MnInO<sub>3</sub> in P6<sub>3</sub>/mmc, #194, -2.4% biaxial strain in the (0001) plane / PBE+U (remark: not the ground state) / density of states within about 0.2 eV of the Fermi level: 0.093 states/eV per atom / spin polarisation near the Fermi level: 100 % / largest spin moment on one atom: 3.475 μB / energy relative to the unstrained cell: 12.78 meV/atom / mean in-plane stress, positive in tension: -7.197 GPa; vs measured: unstrained MnInO3 (hexagonal manganite, P63cm): ordered moment = 3.25 μB (for Mn, 1.5 K, neutron powder diffraction)
NiAl2 in P21/m, +1.12% shear strain between [100] and [010] / r2SCAN meta-GGA / density of states within about 0.2 eV of the Fermi level: 0.435 states/eV per atom
VHfTaS6 in P3m1 / PW91 / density of states within about 0.2 eV of the Fermi level: 0.350 states/eV per atom / spin polarisation near the Fermi level: 37.95 % / largest spin moment on one atom: 1.074 μB
FeCoMn<sub>2</sub> in P4/mmm, #123 / r2SCAN meta-GGA (remark: doubtful) / density of states within about 0.2 eV of the Fermi level: 0.428 states/eV per atom / mean Fermi velocity: 3.235 10⁵ m/s / spin polarisation near the Fermi level: 69.76 % / largest spin moment on one atom: 3.296 μB
Zr<sub>2</sub>HfMg in Pmm2, #25 / GGA-PBEsol / density of states within about 0.2 eV of the Fermi level: 1.128 states/eV per atom
CuGa<sub>2</sub> in P4/mmm, #123 / WC / density of states within about 0.2 eV of the Fermi level: 0.355 states/eV per atom
CoSiC in F-43m, #216 / TPSS / density of states within about 0.2 eV of the Fermi level: 0.426 states/eV per atom / mean Fermi velocity: 5.211 10⁵ m/s
PdFe in R-3m, #166, -2% biaxial strain in the (0001) plane / DFT-LDA / density of states within about 0.2 eV of the Fermi level: 0.802 states/eV per atom / mean Fermi velocity: 4.199 10⁵ m/s / spin polarisation near the Fermi level: -55.11 % / largest spin moment on one atom: 2.720 μB; vs measured: unstrained PdFe (CuAuI type, P4/mmm): ordered moment = 2.85 μB (for Fe)
CuAl2-type NiTa<sub>2</sub> / WC / density of states within about 0.2 eV of the Fermi level: 0.994 states/eV per atom
Ti in P6/mmm / WC / density of states within about 0.2 eV of the Fermi level: 0.993 states/eV per atom / mean Fermi velocity: 2.221 10⁵ m/s
B2 RuSi, -2% biaxial strain in the (001) plane / optB88-vdW (remark: doubtful) / density of states within about 0.2 eV of the Fermi level: 0.134 states/eV per atom
TiZrSi<sub>4</sub> in Amm2, #38, +2% biaxial strain in the (001) plane / r2SCAN meta-GGA / density of states within about 0.2 eV of the Fermi level: 0.231 states/eV per atom
Ni<sub>2</sub>PdPtFe<sub>4</sub> in Pmm2, #25 / GGA-PBEsol / density of states within about 0.2 eV of the Fermi level: 0.768 states/eV per atom / spin polarisation near the Fermi level: -47.72 % / largest spin moment on one atom: 2.819 μB
NbVSe<sub>4</sub> in P-6m2, #187, +1.6% biaxial strain in the (0001) plane / vdW-DF-cx / density of states within about 0.2 eV of the Fermi level: 0.595 states/eV per atom / spin polarisation near the Fermi level: -10.31 % / largest spin moment on one atom: 0.915 μB
Co<sub>3</sub>Pd<sub>2</sub> in R-3m, #166, -0.8% biaxial strain in the (001) plane / GGA-PBEsol / density of states within about 0.2 eV of the Fermi level: 0.975 states/eV per atom / spin polarisation near the Fermi level: -66.64 % / largest spin moment on one atom: 1.878 μB / energy relative to the unstrained cell: 2.268 meV/atom / mean in-plane stress, positive in tension: -3.744 GPa
ZnCu<sub>2</sub>Ni in P4/mmm, #123 / GGA-PBE / density of states within about 0.2 eV of the Fermi level: 0.295 states/eV per atom / mean Fermi velocity: 6.125 10⁵ m/s
MoWTaSi<sub>6</sub> in Cm, #8, +4.5% shear strain between [100] and [010] / DFT-LDA / density of states within about 0.2 eV of the Fermi level: 0.244 states/eV per atom / energy relative to the unstrained cell: 18.20 meV/atom / shear stress: 9.604 GPa
Cu<sub>3</sub>BaO<sub>4</sub> in Cmmm, #65, +3% biaxial strain in the (001) plane / WC / density of states within about 0.2 eV of the Fermi level: 0.399 states/eV per atom
SnPbLi in P6<sub>3</sub>/mmc, #194 / GGA-PBE (remark: doubtful) / density of states within about 0.2 eV of the Fermi level: 0.456 states/eV per atom
NbS<sub>2</sub>, sheet, -3% biaxial strain in its plane / r2SCAN meta-GGA / density of states within about 0.2 eV of the Fermi level: 0.568 states/eV per atom
RuWAl in I4mm, #107, at 16 GPa / PBE+rVV10L / density of states within about 0.2 eV of the Fermi level: 0.427 states/eV per atom / mean Fermi velocity: 5.070 10⁵ m/s
Li<sub>2</sub>Si in R-3m, #166, -3% uniaxial strain along [0001], other dimensions held / GGA-PBE / density of states within about 0.2 eV of the Fermi level: 0.194 states/eV per atom
AuBa<sub>2</sub>SbS<sub>4</sub> in Pmmm, #47 / GGA-PBEsol / density of states within about 0.2 eV of the Fermi level: 0.233 states/eV per atom
ReZrSe<sub>4</sub>, sheet / PBEsol+SOC / density of states within about 0.2 eV of the Fermi level: 0.390 states/eV per atom